Calculated properties

Measurements on SnTiO3 (R-3) find a highest zone-centre phonon of 706 cm⁻¹ (powder, 300 K, Raman). r2SCAN meta-GGA predicts that SnTiO3 (P21/m) (remark: without LO-TO splitting) has a top zone-centre optical mode of 792 cm-1.
DFT (PBEsol) gives Rb4AgH5 (R-3m) (constrained to the Rb4KH5 lattice) (remark: without LO-TO splitting) a top zone-centre optical mode of 689 cm-1.
DFT (PBEsol) predicts that thallous hexafluorophosphate (TlPF6) (R-3) has a me* of 0.72 m0.
PET-OMat-S (machine-learned potential) gives TaNb5N6 (P-62m) (remark: without LO-TO splitting) a top zone-centre optical mode of 643 cm-1.
vdW-DF2 gives Ge13C (I-4m2) a density of states within about 0.4 eV of the Fermi energy of 0.147 states/eV per atom.
DFT (PBEsol) gives VCuAl (P4/nmm) a volume per atom of 13 Å³/atom.
HSE06 hybrid DFT gives Pb2Si3C3 (Pm) an enthalpy of formation of 0.4 eV/atom.
Hartree-Fock gives CsCd2BO3BrCl (R3) a volume per atom of 30 Å³/atom.
rVV10 gives orthorhombic germanium(II) sulfide (+1.6% uniaxial strain parallel to [001]) a lowest q = 0 optical phonon frequency ν_opt (minus sign if imaginary) of 42.43 cm-1.
HSE06 hybrid DFT predicts that PtCu3Al4 (P4/mmm) has a lowest q = 0 optical phonon frequency ν_opt (minus sign if imaginary) of 72.85 cm-1.
RPA@r²SCAN gives RbLiZnO2 (P3m1) an enthalpy of formation of -1.7 eV/atom.
r2SCAN meta-GGA predicts that Cu2Ga4As2Se3S (C2) has a volume per atom of 22 Å³/atom.
rVV10 gives Sn2TiS3Se3 (P3m1) a density of 4.748 g/cc, a ⟨dNN⟩ of 2.619 angstrom, a unit-cell edge length a of 3.737 angstrom, a c-axis length of 17.88 angstrom and a ⟨dNN⟩ (Sn site, 6-fold coordination) of 2.675 angstrom.
rVV10 gives LaFClI (R3m) (-0.75% isotropic strain within the (0001) plane) a calculated direct gap Eg,dir of 2.700 eV.
PET-OMAD-S (machine-learned potential) predicts that MgCdSn2P4 (I-4) has a volume per atom of 25 Å³/atom.
DFT (PBEsol) predicts that W3Cu2 (I4/mmm) has a volume per atom of 14 Å³/atom.
PET-OMat-S (machine-learned potential) predicts that Tl4InP3S3 (Pmm2) has a S-wave velocity of the polycrystalline material of 1.525 km s⁻¹ and a Debye temperature from elastic constants of 164.1 K.
DFT-LDA predicts that CdZn3S2Te2 (Pm) has an enthalpy of formation of -0.5 eV/atom.
PET-OMAD-S (machine-learned potential) gives Ba3CaO4 (Pm-3m) (remark: doubtful: the cell and its end members may not have kept one structure) a mixing energy relative to BaO and CaO in the Fm-3m structure of 126.9 meV atom⁻¹.
DFT-LDA predicts that LuScV2O8 (I-4m2) has an enthalpy of formation of -3.3 eV/atom.
HSE12s predicts that Cd3AsClI2 (Pm) has a S-wave velocity of the polycrystalline material of 1.286 km s⁻¹ and a Debye temperature from elastic constants of 130.0 K.
DFT (PBEsol) gives Cd2SeTe (R3m) (+1% uniaxial strain parallel to [0001]) a volume per atom of 31 Å³/atom.
r²SCAN+D3(BJ) gives Hf3Se3S2Te (P1) a directionally averaged hole effective mass (harmonic mean) of 0.319 m0, a maximum zone-centre vibrational frequency of the computational cell of 305.6 cm-1 and a mixing energy relative to Hf3Se5Te and Hf3S5Te in the R3 structure of 0.140 meV atom⁻¹.
SevenNet-l3i5+D3(BJ) (machine-learned potential) predicts that Ca4MgTe5 (Immm) has a Debye temperature from elastic constants of 230.2 K.
DFT (PBEsol) gives HfZr2VN4 (P3m1) a resistivity ρ at 300 K of 64 μΩ cm.
rVV10 predicts that MgSnO3 (P21/m) has a calculated direct gap Eg,dir of 1.429 eV.
DFT (PBEsol) predicts that Ga4P3As (P3m1) (+1% isotropic strain within the (11-20) plane) (remark: doubtful) has a static dielectric constant κ of 13.
r2SCAN meta-GGA gives ZrMoTi2Si4 (Pm) an enthalpy of formation of -0.7 eV/atom.
DFT-LDA predicts that PdCu2Al (F-43m) has a density of states within about 0.2 eV of the Fermi energy of 0.324 states/eV per atom and a mean Fermi speed of 10.48 10⁵ m/s.
OFR2 predicts that RbCdSbCl6 (P312) (remark: doubtful) has a directionally averaged hole effective mass (harmonic mean) of 7.877 m0.
HSE06 hybrid DFT predicts that tetragonal perovskite lead(II) titanate (+2% isotropic strain within the (100) plane) has a calculated band gap of 3.1 eV.
DFT (PBEsol) gives HfZnAl2 (I4/mmm) (constrained to the TaZnAl2 lattice) a density of states within about 0.2 eV of the Fermi energy of 0.651 states/eV per atom, a mean Fermi speed of 4.663 10⁵ m/s, an orientationally averaged unscreened plasma frequency of 5.480 eV, an in-plane Drude plasma frequency of 5.412 eV, an intraband plasma frequency ωp (E ∥ c) of 5.614 eV and a direction-averaged resistivity scaling figure of merit (ρ0λ) of 9.416 10⁻¹⁶ Ω m².